DFT results

Compound & Symmetry & System & Functional & Remark & Computed band gap [eV] & lab value \\
\hline
CGeSi & Ima2 & under 4.5 GPa & GFN1-xTB (tight binding) & - & 0.0 & - \\
Au4Sb2Sr & R-3m & - & HSE06 & - & 0.0 & - \\
Se3Sr2 & P-1 & - & r2SCANh & - & 1.9 & - \\
C4H3BrN2 & P2_1/c & - & rVV10 & - & 3.0 & - \\
As4La2MnRu3 & P-4m2 & - & r2SCAN & - & 0.0 & - \\
Ga4GeO14Si3 & R-3m & - & mBJ & - & 3.8 & - \\
Pb3Se3TeZn & Pm & - & evGW@r2SCAN & - & 1.5 & - \\
Co5CuP & P4/mmm & - & HSE06 & - & 0.0 & - \\
Ti2CoAl5 & P4/mmm & at 4.5 GPa & r2SCAN & - & 0.0 & - \\
GeMnO2 & Cmc2_1 & under biaxial strain of +1% in the (010) plane & HSE06 & - & 2.4 & - \\
In3Sn & P63/mmc & - & SCAN+rVV10 & - & 0.0 & In3Sn (I4/mmm): band gap 0 eV (a metal, no gap) \\
Br3CsMn & P6_3/mmc & under biaxial strain of -1% in the (0001) plane & HISS & not the ground state & 4.4 & - \\
Cs2F4O2Te & I4/mmm & under 1 GPa & HSE06 & - & 5.3 & - \\
Cu2HgSSe3Si & Cm & - & HSE06 & - & 1.2 & - \\
CoPtSi2Sr2 & P-4m2 & - & PBEsol+DMFT & - & 0.0 & - \\
NaLiZnS2 & Cm & on the lattice of NaLiMnS2 & GW (G₀W₀@HSE06) & - & 3.8 & unstrained NaLiZnS2 (alloy, P-3m1): band gap 3.41 eV (UV-Vis transmission) \\
SnTi3 & Pm-3m & +3.38% shear deformation between [110] and [001] & r2SCAN & - & 0.0 & - \\
Al2Se5 & C2/m & under 3 GPa & HSE06+D3 & - & 2.1 & - \\
Ag2Ba2Bi2S3Se3 & Pm & - & HSE06 & - & 1.7 & - \\
Zn4STe3 & R3m & - & HSE06 & - & 1.4 & - \\
NaCl-type HgSe & - & under 4.5 GPa & HSE06 & - & 0.0 & HgSe (F-43m) at ambient pressure: band gap 0.0 eV (zero-gap material) \\
Mn3Se2Sn3Te4 & P3m1 & - & HSE06 & - & 0.0 & - \\
MoO4Zn & Cmcm & - & HSE06 & - & 5.2 & MoO4Zn (wolframite, P2/c): band gap 3.22 eV \\
Al5GaInSb7 & R3m & - & DD-RSH-CAM & - & 1.0 & - \\
Br2Cs2F4Hf & C2/m & - & HSE06 & - & 6.0 & - \\
C34H42N6NiS4 & P-1 & under 0.5 GPa & rVV10 & doubtful: the cell isn't fully relaxed & 0.5 & - \\
CuNbO3 & C2/m & under uniaxial strain of +1% in the [001] direction & AM05 & - & 1.2 & unstrained CuNbO3 (C2/m): band gap 2.0 eV (approximate value) \\
Ge7Y3 & Cmmm & under biaxial strain of +3.6% in the (001) plane & PBEsol & - & 0.0 & - \\
O3SrZr & Cmcm & - & revM11 & - & 10.8 & - \\
Ge4MoNb2Zr & R-3m & - & r2SCAN & - & 0.0 & - \\
Al4Cu2Rh & C2/m & - & r2SCAN & - & 0.0 & - \\
As2BaMnO2SrZn2 & I4mm & under biaxial strain of -0.5% in the (001) plane & BEEF-vdW & - & 0.0 & - \\